DFT results

Q: What does r2SCAN+SOC give for the (100) surface plane of Ca-Pt-In compound Ca2Pt2In (space group #15) (t_film = 19.3 Å)?
A: The E_vac − EF is 3.29 eV.

Q: What does HISS give for the (11-20) surface plane of gadolinium copper oxide (GdCuO2) (space group #166) (t_film = 5.4 Å)?
A: The maximum site-projected spin moment is 6.928 μB.

Q: What does PBEsol give for a V_Sn^0 center in nickel tin antimonide (Ni2SnSb) (space group #187) (32-atom simulation cell, with respect to the elemental phases)?
A: The E_f is 2.82 eV.

Task: estimate the PBEsol result for a C_N center (site 2 of 2) in hafnium chromium nitride (Hf4CrN3) (space group #194) (dopant: C, 16.7%).
Answer: electronic density of states near the Fermi level (within about 0.4 eV) 0.439 states/eV per atom, spin polarization near EF 7.14 % and maximum site-projected spin moment 2.239 μB

Task: estimate the PET-OMat-S (machine-learned potential) result for strontium nickel sulfide (Sr4NiS6) (space group #167).
Answer: volume per atom 23.9 A^3/atom

Task: estimate the PBEsol result for the La-Pt-Zn compound La2Pt6Zn (space group #164).
Answer: electronic density of states near the Fermi level (within about 0.2 eV) 0.359 states/eV per atom

Q: What does CAM-B3LYP give for Cd2HgTe3 (space group Cmc21)?
A: The theoretical bandgap energy is 3.34 eV.

Task: estimate the PBEsol result for Ni6V6O19Cl2 (space group #1) (middle dopant–dopant configuration).
Answer: net spin magnetisation per cell 10 μB and maximum site-projected spin moment 1.464 μB

Task: estimate the PBEsol result for CsIBr2 (space group #166).
Answer: me* 0.70 m_0

Task: estimate the rVV10 result for Ce substituting for Ti in ZrTiSe4 (space group P2/m) (1 in 4).
Answer: unit-cell parameter a 6.116 Å, b 3.796 Å, c lattice constant 6.581 Å, mean distance between the dopant and its 6 nearest neighbours 2.852 Å and relative variation of the volume per atom 5.021 %

Q: What does SevenNet-l3i5 (machine-learned potential) give for the V-Cr-Pd compound VCr2Pd (space group #40)?
A: The bulk modulus K is 227 GPa.

Q: What does PBEsol give for a neutral Ba vacancy (11-fold site) in Ba2SiS4 (space group Ama2) (28-atom cell)?
A: The theoretical largest spacing between adjacent energy levels near the Fermi level is 3.030 eV and the theoretical electronic gap between occupied and empty levels is 0.000 eV.

Task: estimate the PET-MAD-S 1.6 (machine-learned potential) result for sodium lithium nitride (NaLi3N12) (space group #12).
Answer: bulk modulus K 34 GPa

Q: What does PBEsol give for Bi substituting for Ti (site 2 of 2) in HfTi2SiO8 (space group Cmm2) (1 in 4) (remark: doubtful)?
A: The net spin magnetisation per cell is 0.291 μB and the maximum site-projected spin moment is 0.043 μB.

Task: estimate the SevenNet-0 (machine-learned potential) result for Ga3AlAs3Sb (space group #160).
Answer: bulk modulus K 55 GPa

Q: What does rev-vdW-DF2 give for a V_As^0 center (3-fold site) in As2Se3 (space group #12) (30-atom simulation cell) (remark: doubtful: the cell's symmetry or starting geometry may have kept it from a lower structure)?
A: The theoretical largest spacing between adjacent energy levels near the Fermi level is 0.634 eV and the theoretical electronic gap between occupied and empty levels is 0.000 eV.
Measurements on undoped As2Se3 (P21/c) find a band gap of 1.99 eV (single crystal, 10 K, electroabsorption).

Task: estimate the HSE06 result for a Ca_i^0 center in lithium calcium antimonide (LiCaSb) (space group #62) (24-atom simulation cell).
Answer: theoretical largest spacing between adjacent energy levels near the Fermi level 1.342 eV and theoretical electronic gap between occupied and empty levels 0.000 eV

Q: What does r2SCAN give for Si3Ge4 (space group #12)?
A: The volume per atom is 21.5 A^3/atom.

Q: What does rVV10 give for Bi substituting for Te (site 3 of 4) in TiMo3Te8 (space group Pmm2) (1 in 16)?
A: The ΔE_sub is 1.14 eV.

Task: estimate the vdW-DF3-opt1 result for the Zr-Mn-Rh compound Zr4MnRh3 (space group #123).
Answer: electronic density of states near the Fermi level (within about 0.2 eV) 0.802 states/eV per atom

Q: What does mTASK give for InGa7P6As2 (space group #8)?
A: The theoretical largest spacing between adjacent energy levels near the Fermi level is 2.221 eV and the theoretical electronic gap between occupied and empty levels is 2.221 eV.

Task: estimate the HISS result for the (001) surface plane of titanium manganese oxide (TiMnO4) (space group #13) (t_film = 9.7 Å) (remark: not the ground state).
Answer: maximum site-projected spin moment 2.732 μB

Q: What does PET-OMat-S (machine-learned potential) give for cesium iron gallium fluoride (CsFeGaF6) (space group #149)?
A: The single-crystal elastic constant C44 is 11.64 GPa, the Poisson's ratio from the Hill-averaged bulk and shear moduli is 0.324, the vL (polycrystal) is 3.662 km s⁻¹, the transverse sound velocity vt of the polycrystalline aggregate is 1.868 km s⁻¹ and the Debye characteristic temperature from elastic data is 234.4 K.

Q: What does r2SCAN give for the Hf-Ti-In-Al compound HfTiInAl (space group #139)?
A: The crystal density is 8.158 g/cm³, the avg. NN distance rNN is 2.890 Å, the unit-cell parameter a is 4.187 Å, the c lattice constant is 17.10 Å, the mean interatomic distance between titanium and its 12 nearest neighbouring atoms is 2.984 Å and the mean interatomic distance between hafnium and its 12 nearest neighbouring atoms is 2.983 Å.